Computed values

According to HSE06, alpha-silver gallium oxide (R-3m, No. 166) has a lattice parameter a of 2.997 angstrom, a cell length c of 18.56 angstrom, a mass density of 7.230 g/cm3, an average nearest-neighbor distance ⟨d<sub>NN</sub>⟩ of 2.022 angstrom, a shortest Ag–X distance (X in the first shell) of 2.096 angstrom and a distance from silver to the furthest atom in its first coordination sphere of 2.096 angstrom. In the lab, it shows a = 2.989, c = 18.523 Å (3-layer polytype, powder XRD).
At the r2SCAN level, tetragonal RbKCaH<sub>4</sub> (I4mm, No. 107) (applied [001]–[100] shear of +3.6%) shows a lowest Γ-point phonon frequency excluding acoustic modes (imaginary reported as negative) of 66.83 cm⁻¹, a mean high-frequency relative permittivity of 2.763 and an orientationally averaged refractive index in the long-wavelength limit of 1.662.